[r²SCAN0] cubic Hf3N4 (I-43d): volume = 10.7 Å³/atom [measured: volume = 10.75 Å³/atom (diffraction)]
[revTPSS] monoclinic Tl2Hg3Se4 (thallium mercury selenide) (C2/c, #15): volume = 27.7 Å³/atom [measured: volume = 27.26 Å³/atom (293 K, diffraction)]
[r²SCAN] orthorhombic CsYCdSe3 (cesium yttrium cadmium selenide) (Cmcm, #63): volume = 32.1 Å³/atom [measured: volume = 30.91 Å³/atom (153 K, diffraction)]
[rev-vdW-DF2] zinc-blende boron phosphide: volume = 11.7 Å³/atom [measured: volume = 11.77 Å³/atom (diffraction)]